rhombohedral potassium lutetium tetrafluoride (KLuF4) (space group R-3m), (11-20) surface, 7.7 Å thin film; DFT (PBEsol); surface energy σ: 0.36 J/m2
monoclinic Bi2Sb2SeTe5 (space group Pm), sheet, 1 ML; DFT (LDA) (remark: doubtful); E_vac − E_VBM: 5.54 eV
trigonal PbSi5C6 (space group P3m1), neutral O at an interstitial site (O_i), 36-atom cell, chemical potentials of the pure elements; DFT (PBE); E_form: 0.16 eV
Ta2O5 (space group Cmmm), N substituting for O (site 3 of 3), 5% N; vdW-DF-cx; total spin magnetic moment of the cell: 1 Bohr magnetons; maximum local spin moment: 0.578 Bohr magnetons
rhombohedral Ta6NbC7 (space group R-3m); revTPSS; average DOS within approximately ±0.4 eV of the Fermi level: 0.315 states/eV per atom
Ta3WMo2 (space group Amm2), neutral Ta-on-Mo antisite (14-fold site), 36-atom cell, from the pure elements; PET-MAD-S 1.6 (machine-learned potential); E_form: -0.14 eV
orthorhombic Sc4AlN5 (space group Immm), (010) surface, 4.4 Å thin film; DFT (PBEsol); EA: 2.86 eV
reidite (zirconium silicate), (001) surface, 10.5 Å thin film; DFT (PBE) (remark: doubtful: it includes the strain energy of another functional's geometry); surface energy σ: 0.85 J/m2
orthorhombic Ga2AlSb3 (space group Imm2), (100) surface, 6.5 Å thin film; hybrid DFT (HSE06); E_vac − E_VBM: 4.96 eV
wurtzite aluminum arsenide (space group P6_3mc), (10-10) surface, 3.5 Å thin film; rev-vdW-DF2 (remark: doubtful: it includes the strain energy of another functional's geometry); surface energy σ: 0.67 J/m2
Zn2SSe (space group R3m); DFT (PBE) (remark: doubtful: it includes the strain energy of another functional's geometry); formation energy from the elements: -0.73 eV per atom
moissanite-6H (silicon carbide); hybrid DFT (HSE06); calculated max. energy gap near EF: 2.946 eV; calculated energy of the lowest unoccupied state relative to the highest occupied state: 2.946 eV [measured: band gap = 3.0 eV (6H, UV-Vis-NIR transmission)]
SiO2 (space group P21), (100) surface, 13.1 Å film; DFT (PBEsol); E_vac − E_VBM: 6.51 eV [measured: SiO2 (amorphous): ionisation energy = 9.4 eV]
NiAs-type ScTe (space group P63/mmc), S substituting for Te, under +1% of biaxial strain in the (0001) plane, 5.56% S; DFT (PBEsol); average DOS within approximately ±0.4 eV of the Fermi level: 0.738 states/eV per atom
rhombohedral MoAsBr (space group R3m); PBE+D3(BJ); lattice parameter a: 3.260 Å; c-axis length: 19.31 Å; density: 7.029 g cm⁻³; mean nearest-neighbour (NN) spacing: 2.566 Å; average spacing between neighboring layers: 6.437 Å
BaPbTiSnO6 (space group Pm); DFT (PBE); formation energy from the elements: -2.21 eV per atom